At the DFT (PBE) level, Ir2ZnB2 (I4/mmm) ((001)-plane biaxial strain: -1.2%) shows a softest optical mode frequency at q = 0 (negative if unstable) of 130.4 cm-1.

At the DFT (r2SCAN) level, LuInTa<sub>2</sub>O<sub>8</sub> (P2) (+3% biaxial strain in the (001) plane) shows a longest center-to-vertex distance in the O coordination polyhedron of 2.190 Å and a perpendicular strain ε<sub>⊥</sub> along the (001) normal of -2.523 %.

At the SevenNet-0 (machine-learned potential) level, ordered HgS<sub>0.5</sub>Te<sub>0.5</sub> (P3m1) shows a bulk modulus of 37 GPa.

At the DFT (PBEsol) level, Hf<sub>2</sub>SnGeO<sub>8</sub> (Immm) shows a V/N of 11.6 Å^3/atom.

At the HSE06@PBE level, beta-Ge3N4 (P63/m) (+1% biaxial strain in the (0001) plane) shows a theoretical band-gap energy of 3.01 eV.

At the DFT (PBEsol) level, ordered Cd<sub>0.5</sub>Zn<sub>2.5</sub>As<sub>2</sub> (P-42m) (on the lattice of CdZn5P4) (remark: doubtful) shows an average DOS within approximately ±0.2 eV of the Fermi level of 0.142 states/eV per atom.

According to DFT (PBEsol), GeSi7 (P-43m) has a softest optical mode frequency at q = 0 (negative if unstable) of 110.3 cm-1.

At the SevenNet-0 (machine-learned potential) level, ordered Cd<sub>0.5</sub>Mg<sub>0.5</sub>S (R3m) (+1.5% biaxial strain in the (0001) plane) shows a V/N of 25.0 Å^3/atom.

According to PBE+U, Gd<sub>2</sub>CdO<sub>2</sub>Se<sub>2</sub> (P4<sub>2</sub>/nmc) has a largest local magnetic moment (spin contribution) of 6.850 μ_B.

According to PBE+D4, chalcopyrite AISe (I-42d) (at 1.5 GPa) has a V/N of 27.2 Å^3/atom. As measured, AgInSe2 (I-42d) at ambient pressure has a volume of 27.27 Å³/atom (diffraction).

According to DFT (PBEsol), Cu<sub>4</sub>BN<sub>2</sub>Cl (P4/mmm) has a softest optical mode frequency at q = 0 (negative if unstable) of -25.77 cm-1.

At the HSE06@PBE level, HfSn<sub>2</sub>O<sub>6</sub> (I4/mmm) shows a theoretical minimum direct band gap of 2.588 eV.

At the DFT (LDA) level, SnMoSe<sub>4</sub> (P-6m2) shows a heat of formation of -0.29 eV atom⁻¹.

According to DFT (r2SCAN), Ba<sub>2</sub>LaNbO<sub>6</sub> (C2/m) (-2.4% biaxial strain in the (010) plane) has a longest center-to-vertex distance in the La coordination polyhedron of 2.384 Å and a perpendicular strain ε<sub>⊥</sub> along the (010) normal of 2.177 %.

According to SevenNet-0 (machine-learned potential), wurtzite InAs (P63mc) (remark: without LO-TO splitting) has a highest optical phonon frequency at Γ of 189 cm-1. As measured, InAs (P63mc) has a highest zone-centre phonon of 217.2 cm⁻¹ (nanostructure, 78 K, Raman scattering).

At the DFT (r2SCAN) level, Cs2SnBrI5 (I4mm) (remark: doubtful) shows a directional harmonic mean hole mass ⟨1/m<sub>h</sub>*⟩⁻¹ of 0.895 m0.

At the hybrid DFT (HSE06) level, a 2D slab of ordered In<sub>0.5</sub>Ga<sub>0.5</sub>S (-0.5% biaxial strain in its plane) shows a theoretical minimum direct band gap of 3.315 eV.

At the LDA (VWN) level, ZrNb<sub>2</sub>N<sub>3</sub> (Immm) (+1.2% biaxial strain in the (100) plane) shows an average DOS within approximately ±0.2 eV of the Fermi level of 0.389 states/eV per atom.

At the DFT (LDA) level, ordered Mg<sub>0.5</sub>Zn<sub>0.5</sub>O (R3m) (+1.2% biaxial strain in the (0001) plane) shows a V/N of 11.7 Å^3/atom.

According to PET-OMAD-S (machine-learned potential), HfPdGe (P4/nmm) has a softest optical mode frequency at q = 0 (negative if unstable) of 75.15 cm-1.

At the vdW-DF level, Zr<sub>2</sub>N<sub>2</sub>O (I4/mmm) shows a highest phonon frequency at q = 0 for the cell used in the calculation of 791.0 cm-1.

According to Stillinger-Weber (force field), Cd<sub>5</sub>S<sub>2</sub>Se<sub>2</sub>Te (I-4m2) (-1.5% uniaxial strain along [001]) has a softest optical mode frequency at q = 0 (negative if unstable) of 53.74 cm-1.

According to DFT (PBEsol), a 2D slab of tellurium(I) iodide (TeI) (+0.75% biaxial strain in its plane) has an electron effective mass of 0.20 m0.

According to DFT (PBEsol), Ga<sub>2</sub>NAs (Pm) (on the lattice of Ga2NP) has a mean distance to the closest neighbouring atom of 2.067 Å and a mean distance between the arsenic site and the 4 closest atoms of 2.330 Å.